Task: estimate the LDA result for Na3Sr3Sb2Bi (space group P-62m).
Answer: formation energy from the elements -0.86 eV/atom

Task: estimate the r²SCAN+D3(BJ) result for SbSeI (space group P6₃mc).
Answer: formation energy from the elements -0.44 eV/atom
When SbSeI (Pnma) is measured, the formation enthalpy is -77.31 kJ/mol (powder, 298 K, electromotive force).